| Compound | Space group | System | Functional | Result | experimental value |
|---|---|---|---|---|---|
| PbZnSeTe | Pmm2, No. 25 | - | PBE+D3(BJ) | mass per unit volume 6.823 g/cm^3; average nearest-neighbor distance 2.714 Å; unit-cell parameter a 4.279 Å; cell parameter along the b axis 5.789 Å; cell parameter along the c axis 4.707 Å; average distance from the Pb site to its 8 nearest neighbors 3.314 Å | - |
| sodium lithium selenide (NaLiSe) | P4/nmm, No. 129 | - | PBEsol | mass per unit volume 2.781 g/cm^3; average nearest-neighbor distance 2.730 Å; unit-cell parameter a 4.512 Å; cell parameter along the c axis 6.390 Å; average distance from the Li site to its 4 nearest neighbors 2.651 Å | - |
| intermetallic Zr₁₀AlGaPb₆ | P3̄1m, No. 162 | - | r²SCAN | mass per unit volume 9.347 g/cm^3; average nearest-neighbor distance 2.894 Å; unit-cell parameter a 8.809 Å; cell parameter along the c axis 5.953 Å; average distance from the Pb site to its 9 nearest neighbors 3.098 Å | - |
| ordered Si₀.₅Ge₀.₅ | R3m, No. 160 | - | PBEsol | mass per unit volume 3.940 g/cm^3; average nearest-neighbor distance 2.396 Å; unit-cell parameter a 3.913 Å; cell parameter along the c axis 67.23 Å; average distance from the Ge site to its 4 nearest neighbors 2.398 Å | - |
| CdMg6Se2Te5 | R3m | - | PBE | mass per unit volume 3.854 g/cm^3; average nearest-neighbor distance 2.725 Å; unit-cell parameter a 4.510 Å; cell parameter along the c axis 77.35 Å; average distance from the Mg site to its 4 nearest neighbors 2.754 Å | - |
| indium gallium aluminum phosphide (In₃Ga₂AlP₆) | C222, No. 21 | - | PBEsol | mass per unit volume 4.252 g/cm^3; average nearest-neighbor distance 2.417 Å; unit-cell parameter a 5.650 Å; cell parameter along the b axis 16.94 Å; cell parameter along the c axis 5.686 Å; average distance from the P site to its 4 nearest neighbors 2.453 Å | - |
| ordered Sc₀.₅Ga₀.₅N | R3̄m, No. 166 | - | PBE | mass per unit volume 5.554 g/cm^3; average nearest-neighbor distance 2.190 Å; unit-cell parameter a 3.128 Å; cell parameter along the c axis 30.21 Å; average distance from the Ga site to its 6 nearest neighbors 2.175 Å | - |
| Zr₂PbSiO₈ | I4̄, No. 82 | - | PBE | mass per unit volume 6.669 g/cm^3; average nearest-neighbor distance 1.911 Å; unit-cell parameter a 5.033 Å; cell parameter along the c axis 10.73 Å; average distance from the Pb site to its 4 nearest neighbors 2.101 Å | - |
| In₂SbF | P6̄m2, No. 187 | - | rev-vdW-DF2 | mass per unit volume 6.124 g/cm^3; average nearest-neighbor distance 2.834 Å; unit-cell parameter a 3.337 Å; cell parameter along the c axis 20.82 Å; mean first-shell distance ⟨R⟩ for the In site 2.903 Å | - |
| yttrium indium nitride (YInN₂) | C2/m, No. 12 | R3̄m-type ordering | PBEsol | mass per unit volume 7.192 g/cm^3; average nearest-neighbor distance 2.373 Å | - |
| intermetallic Rh₃Al | P6̄m2, No. 187 | - | PBEsol | mass per unit volume 10.26 g/cm^3; average nearest-neighbor distance 2.575 Å; unit-cell parameter a 2.743 Å; cell parameter along the c axis 8.341 Å; average distance from the Rh site to its 12 nearest neighbors 2.695 Å | Rh3Al (phase not stated): density = 10.089 g/cm³ (X-ray) |
| gamma-Si3N4 | Fd-3m | +1.5% biaxial strain in the (001) plane | r²SCAN | mass per unit volume 3.958 g/cm^3; average nearest-neighbor distance 1.809 Å; shortest Si–neighbor distance in the first coordination shell 1.786 Å; longest center-to-vertex distance in the Si coordination polyhedron 1.900 Å; out-of-plane strain ε⊥ for the (001) orientation -1.052 % | unstrained Si3N4 (γ, Fd-3m): density = 4 g/cm³ |
| ordered PbS₀.₅Se₀.₅ | R3̄m, No. 166 | - | PBEsol | mass per unit volume 8.104 g/cm^3; average nearest-neighbor distance 2.978 Å; unit-cell parameter a 4.239 Å; cell parameter along the c axis 20.76 Å; average distance from the Pb site to its 6 nearest neighbors 2.997 Å | - |
| L10 FePt | P4/mmm | - | PBE | mass per unit volume 14.90 g/cm^3; average nearest-neighbor distance 2.695 Å; unit-cell parameter a 2.724 Å; cell parameter along the c axis 3.769 Å; average distance from the Fe site to its 12 nearest neighbors 2.705 Å | a = 2.719, c = 3.722 Å (ordered FePt, small tetragonal cell); FePt (tetraferroplatinum, P4/mmm): density = 15.07 g/cm³ |
| ruthenium molybdenum silicide (Ru₆MoSi₆) | P6/mmm, No. 191 | - | PBE | mass per unit volume 7.787 g/cm^3; average nearest-neighbor distance 2.427 Å; unit-cell parameter a 5.355 Å; cell parameter along the c axis 7.477 Å; average distance from the Ru site to its 10 nearest neighbors 2.594 Å | - |
| strontium hafnium zirconium oxide (Sr₂HfZrO₆) | Pmm2, No. 25 | - | PBEsol | mass per unit volume 6.428 g/cm^3; average nearest-neighbor distance 2.166 Å; unit-cell parameter a 4.105 Å; cell parameter along the b axis 8.216 Å; cell parameter along the c axis 4.144 Å; average distance from the Zr site to its 6 nearest neighbors 2.068 Å | - |
| indium aluminum antimonide (In₂AlSb₃) | I4̄m2, No. 119 | - | PBE | mass per unit volume 5.022 g/cm^3; average nearest-neighbor distance 2.792 Å; unit-cell parameter a 4.595 Å; cell parameter along the c axis 19.48 Å; average distance from the Sb site to its 4 nearest neighbors 2.814 Å | - |
| cesium thallium tin fluoride (CsTlSnF₆) | P3m1, No. 156 | - | PBEsol | mass per unit volume 5.563 g/cm^3; average nearest-neighbor distance 2.185 Å; unit-cell parameter a 6.159 Å; cell parameter along the c axis 5.180 Å; average distance from the Tl site to its 12 nearest neighbors 3.157 Å | - |
| barium hafnium tin oxide (Ba₃HfSn₂O₉) | P3̄m1, No. 164 | - | PBEsol | mass per unit volume 7.607 g/cm^3; average nearest-neighbor distance 2.235 Å; unit-cell parameter a 5.848 Å; cell parameter along the c axis 7.163 Å; average distance from the Hf site to its 6 nearest neighbors 2.062 Å | - |
| carbon dioxide | C222₁, No. 20 | - | r²SCAN | mass per unit volume 3.111 g/cm^3; average nearest-neighbor distance 1.379 Å; unit-cell parameter a 3.881 Å; cell parameter along the b axis 7.147 Å; cell parameter along the c axis 6.775 Å; average distance from the C site to its 4 nearest neighbors 1.387 Å | CO2 (solid, Pa-3): density = 1.6 g/cm³ |
| copper nickel selenide (Cu₂NiSe₃) | P6̄m2, No. 187 | - | PBE | mass per unit volume 5.871 g/cm^3; average nearest-neighbor distance 2.364 Å; unit-cell parameter a 3.987 Å; cell parameter along the c axis 17.37 Å; average distance from the Ni site to its 4 nearest neighbors 2.389 Å | - |
| silver palladium antimonide (Ag₃Pd₃Sb₂) | I4̄m2, No. 119 | - | PBEsol | mass per unit volume 10.74 g/cm^3; average nearest-neighbor distance 2.826 Å; unit-cell parameter a 3.995 Å; cell parameter along the c axis 17.17 Å; average distance from the Ag site to its 12 nearest neighbors 2.905 Å | - |
| Al₃NPAs | P3m1, No. 156 | - | PBE | mass per unit volume 3.090 g/cm^3; average nearest-neighbor distance 2.173 Å; unit-cell parameter a 3.686 Å; cell parameter along the c axis 9.170 Å; mean first-shell distance ⟨R⟩ for the Al site 2.263 Å | - |
| β-gallium nitride | - | +2.25% uniaxial strain parallel to [001] | PBE | mass per unit volume 5.863 g/cm^3; average nearest-neighbor distance 1.975 Å; shortest Ga–neighbor distance in the first coordination shell 1.975 Å; longest center-to-vertex distance in the Ga coordination polyhedron 1.975 Å; average strain perpendicular to the loading direction -0.737 % | unstrained GaN (zincblende, F-43m): density = 6.095 g/cm³ |
| hafnium silicate | C2, No. 5 | - | PBE | mass per unit volume 3.685 g/cm^3; average nearest-neighbor distance 1.755 Å; unit-cell parameter a 9.238 Å; cell parameter along the b axis 5.366 Å; cell parameter along the c axis 9.842 Å; β angle of the conventional unit cell 91.72 ° | HfSiO4 (tetragonal, I41/amd): density = 7 g/cm³ (298 K) |
| rock-salt SnS | Fm-3m | - | PBE | mass per unit volume 5.005 g/cm^3; average nearest-neighbor distance 2.924 Å; unit-cell parameter a 5.849 Å; average distance from the Sn site to its 6 nearest neighbors 2.924 Å | a = 5.8 Å (diffraction); SnS (orthorhombic, Pnma): density = 5.08 g/cm³ |
| intermetallic Ca₃Pb | Pm3̄m, No. 221 | +0.8% uniaxial strain parallel to [001] | PBEsol | mass per unit volume 4.351 g/cm^3; average nearest-neighbor distance 3.524 Å; shortest Pb–neighbor distance in the first coordination shell 3.524 Å; longest center-to-vertex distance in the Pb coordination polyhedron 3.541 Å; average strain perpendicular to the loading direction -0.186 % | - |
| GeSc2Se2Te2 | Imm2 | - | r²SCAN | mass per unit volume 5.137 g/cm^3; average nearest-neighbor distance 2.700 Å; unit-cell parameter a 5.686 Å; cell parameter along the b axis 5.750 Å; cell parameter along the c axis 11.38 Å; mean first-shell distance ⟨R⟩ for the Sc site 2.818 Å | - |
| intermetallic TiRh₃ | Pm3̄m, No. 221 | - | PBEsol | mass per unit volume 10.80 g/cm^3; average nearest-neighbor distance 2.686 Å; unit-cell parameter a 3.799 Å; average distance from the Ti site to its 12 nearest neighbors 2.686 Å | density = 10.51 g/cm³, a = 3.823 Å (73 to 80 at% Rh, annealed 1500 C) |
| tungsten carbide | P6₃mc, No. 186 | - | PBEsol | mass per unit volume 13.12 g/cm^3; average nearest-neighbor distance 1.974 Å; unit-cell parameter a 3.092 Å; cell parameter along the c axis 5.984 Å; average distance from the C site to its 4 nearest neighbors 2.035 Å | WC (P-6m2): density = 15.7 g/cm³ (pore-free) |
| ScGe3B3 | R3m | - | PBEsol | mass per unit volume 4.250 g/cm^3; average nearest-neighbor distance 1.959 Å; unit-cell parameter a 8.064 Å; cell parameter along the c axis 6.146 Å; average distance from the Ge site to its 3 nearest neighbors 2.172 Å | - |
| aluminum scandium oxide (AlSc₃O₆) | R3, No. 146 | - | PBE | mass per unit volume 3.899 g/cm^3; average nearest-neighbor distance 1.986 Å; unit-cell parameter a 5.224 Å; cell parameter along the c axis 13.94 Å; average distance from the Al site to its 6 nearest neighbors 1.961 Å | - |